First-principles data

Compound & Symmetry & System & Theory & Cell volume per atom [Å3/atom] & measured \\
\hline
ordered Ba$_{0.5}$Sr$_{0.5}$TiO$_3$ & Fm-3m & (110) biaxial strain, ε = -1.2% & LDA & 11.7 & - \\
WS2 & P42/mnm & - & LDA & 17.7 & WS2 (R3m): volume = 17.74 Å³/atom (diffraction) \\